- β-tellurium(VI) oxide: rMS-RPBEl volume 12.2 Å³ per atom [experimental value: volume 11.35 Å³/atom (diffraction)]
- InGaAlP3 [Cmc2_1, #36]: PET-MAD-S 1.6 (machine-learned potential) volume 22.1 Å³ per atom
- MgGa2Te4 [P-42m, #111]: PET-OMat-S (machine-learned potential) mean lattice thermal conductivity at 300 K 5.688 W/(m K), lattice thermal conductivity across the c axis at 300 K 6.588 W/(m K), lattice thermal conductivity along the c axis at 300 K 3.890 W/(m K), mean lattice thermal conductivity at 300 K with a single isotope of each element 5.852 W/(m K)
- In4Sb3N [P-43m, #215]: PBEsol calculated band gap 0.00 eV
- La2AuO2 [I4/mmm, #139]: PBEsol resistivity times mean free path, ρλ (in the basal plane) 16.49 10⁻¹⁶ Ω m², resistivity times mean free path, ρλ (along c) 318.2 10⁻¹⁶ Ω m², Poisson's ratio (Hill average) 0.363
- ScInW2N6 [Pm]: LDA volume 13.7 Å³ per atom
- AlB2-type BaGa2 [P6/mmm, #191]: r2SCAN+SOC density of states within about 0.4 eV of the Fermi level 0.525 states/eV per atom
- In5As4Sb [I-4], +3.6% shear strain between [001] and [110]: HSE06 energy relative to the unstrained cell 5.003 meV/atom, shear stress 1.454 GPa
- MoZn3 [Pmm2]: HSE06 density of states within about 0.2 eV of the Fermi level 0.252 states/eV per atom, mean Fermi velocity 4.757 10⁵ m/s
- Zr3CuAl3Sn2 [P-62m]: PET-MAD-S 1.6 (machine-learned potential) (remark: without LO-TO splitting) top optical phonon 308 cm⁻¹
- NiRu2Al3 [P-3m1, #164]: PBEsol density of states within about 0.2 eV of the Fermi level 0.234 states/eV per atom, Drude plasma energy (mean over directions) 5.007 eV, Drude plasma energy (in the basal plane) 5.213 eV, Drude plasma energy (along c) 4.566 eV, resistivity times mean free path, ρλ (mean over directions) 14.81 10⁻¹⁶ Ω m², resistivity times mean free path, ρλ (in the basal plane) 13.85 10⁻¹⁶ Ω m²
- ordered InAs0.25P0.75 [Pm-3m, #221]: r²SCAN lattice constant a 5.545 Å, density 6.107 g/cm³, mean distance to the nearest neighbour 2.773 Å, shortest distance from In to its first shell of neighbours 2.773 Å, longest distance from In to its first shell of neighbours 2.773 Å
- Sc3Ru2Ir [P4/mmm, #123]: SevenNet-0 (machine-learned potential) shear modulus (Hill average) 39.99 GPa, Young's modulus (Hill average) 110.2 GPa, elastic constant C11 213.7 GPa, elastic constant C12 119.9 GPa, elastic constant C13 117.1 GPa, elastic constant C33 212.8 GPa
- NbW3 [Immm, #71]: HSE06 density of states within about 0.2 eV of the Fermi level 0.300 states/eV per atom, mean Fermi velocity 8.953 10⁵ m/s
- Nb3RuN4 [P-3m1, #164]: PBEsol calculated band gap 0.00 eV
- Li2TeF6 [P-31m, #162]: r²SCAN volume 11.4 Å³ per atom
- Sb2Se2Te [R3m, #160], uniaxially strained by -1.2% along [1-100]: LC-ωPBE calculated smallest direct gap 4.510 eV
- ordered Mg0.75Zn0.25O [Pm-3m, #221]: r²SCAN lattice constant a 4.218 Å, density 4.475 g/cm³, mean distance to the nearest neighbour 2.109 Å, shortest distance from Zn to its first shell of neighbours 2.109 Å, longest distance from Zn to its first shell of neighbours 2.109 Å
- Cu2InAlS4 [I-42m, #121]: HSE06 calculated smallest direct gap 1.791 eV
- Ca2IrPdZn [Cm, #8]: optPBE-vdW volume 21.2 Å³ per atom
- Hf2N2S [Immm, #71], uniaxially strained by -2.4% along [010]: PET-OMat-S (machine-learned potential) volume 16.6 Å³ per atom
- Mg3TaN3 [Cmcm, #63], -1% biaxial strain parallel to (100): r²SCAN (remark: without LO-TO splitting) top optical phonon 858 cm⁻¹
- CuCd2InSe4 [Cm]: PBEsol calculated band gap 0.00 eV [experimental value: CuCd2InSe4 (alloy, F-43m): band gap 1.05 eV]
- CuHg2ScSe4 [I-4, #82], cell parameters taken from CuHg2AlSe4: HSE06 calculated smallest direct gap 1.812 eV